When La2NiZn in R3m, #160 is calculated with r2SCAN+SOC, the atomic volume is 25.8 A^3/atom. When Na2Ga2O2SSe in Pm, #6 (+1% biaxial strain in the (001) plane) is calculated with MACE-MPA-0 (machine-learned potential), the atomic volume is 20.0 A^3/atom. We ran PET-OMAD-S (machine-learned potential) on Mg6ZnAl in Pm-3, #200 and found that its atomic volume is 20.3 A^3/atom. When Ga5Sb3Te3 in Pmm2 is calculated with HISS, the atomic volume is 30.0 A^3/atom. When half-Heusler TiPdSn in F-43m, #216 is calculated with DFT-LDA, the atomic volume is 18.7 A^3/atom. When CdZn5Se3Te3 in P3m1, #156 is calculated with GGA-PBEsol, the atomic volume is 26.0 A^3/atom. We ran r2SCAN meta-GGA on Rb2CdF4 in I4/mmm, #139 (-0.8% biaxial strain in the (001) plane) and found that its atomic volume is 19.1 A^3/atom. We ran PET-OMat-S (machine-learned potential) on CuAgCdSnSe4 in I-4 and found that its atomic volume is 27.0 A^3/atom. We ran MACE-MPA-0 (machine-learned potential) on CsKLi2O2 in Cm, #8 and found that its atomic volume is 19.0 A^3/atom. When MgCN2 in Pnma, #62 is calculated with PET-OMat-S (machine-learned potential), the atomic volume is 10.9 A^3/atom. When Hf2ZrMoSi2 in Fmm2, #42 is calculated with HSE06 hybrid DFT, the atomic volume is 17.5 A^3/atom. When V3Mo3Sb2 in R32, #155 is calculated with HSE06 hybrid DFT, the atomic volume is 15.3 A^3/atom. When TiAlC2 in P4/mmm, #123 is calculated with revTPSS, the atomic volume is 10.0 A^3/atom. When W3TiRh2 in Fmm2, #42 is calculated with r2SCAN meta-GGA, the atomic volume is 15.7 A^3/atom. Experiment gives TaN (P-62m) a volume of 11.34 Å³/atom (diffraction). When TaN in P-62m is calculated with optB86b-vdW, the atomic volume is 11.4 A^3/atom. When TaWGe2Si2 in C2/m is calculated with r2SCAN+D3(BJ)+SOC, the atomic volume is 14.5 A^3/atom. We ran r2SCAN meta-GGA on In3Al3NP5 in P3m1 (+1% uniaxial strain along [1-100]) and found that its atomic volume is 21.4 A^3/atom. We ran r2SCAN meta-GGA on CsRbMg2As2 in P4mm, #99 and found that its atomic volume is 30.0 A^3/atom. In experiments on ZnCN2 (I-42d), the volume is 13.16 Å³/atom (293 K, diffraction). When ZnCN2 in C2/m, #12 is calculated with r2SCAN meta-GGA, the atomic volume is 10.6 A^3/atom. When RbLiTeBr6 in P312 is calculated with PBEsol+D3 (remark: doubtful: it relaxed to a cell whose proportions differ from the given one's by over 8%), the atomic volume is 32.9 A^3/atom. We ran PET-OMat-S (machine-learned potential) on TiNbV4 in F-43m and found that its atomic volume is 15.1 A^3/atom. We ran GFN1-xTB (tight binding) on InGaN2 in R-3m and found that its atomic volume is 12.6 A^3/atom. We ran r2SCAN+SOC on RbZn5 in P6/mmm, #191 and found that its atomic volume is 20.0 A^3/atom. When LiTa2NbO8 in Cm is calculated with GGA-PBEsol, the atomic volume is 13.3 A^3/atom.